Simulation summary

r2SCAN+SOC predicts that tetragonal HgBeC4N4S4 [I-4, tetragonal] has a cell volume per atom of 19.3 Å3/atom.

r2SCAN gives orthorhombic Yb2Ag3RuSi4 [C222, orthorhombic] a near-Fermi-level density of states (DOS, window half-width ≈ 0.4 eV) of 2.288 states/eV per atom, a maximum zone-centre vibrational frequency of the computational cell of 455.3 1/cm and an enthalpy of mixing ΔH_mix from the I4/mmm end members YbRu2Si2 and YbAg2Si2 of 47.84 meV/atom.

DSH gives Cd5S4Se [I-4] a calculated smallest valence-to-conduction band gap at the same k-point of 2.444 eV.

r2SCAN gives wurtzite cadmium oxide [P63mc, hexagonal] (+2% strain along the [1-100] axis, no transverse cell relaxation) (remark: without LO-TO splitting) a highest optical phonon frequency at Γ of 424 1/cm. When unstrained CdO (rocksalt, Fm-3m) is measured, the highest zone-centre phonon is 262 cm⁻¹ (infrared measurements).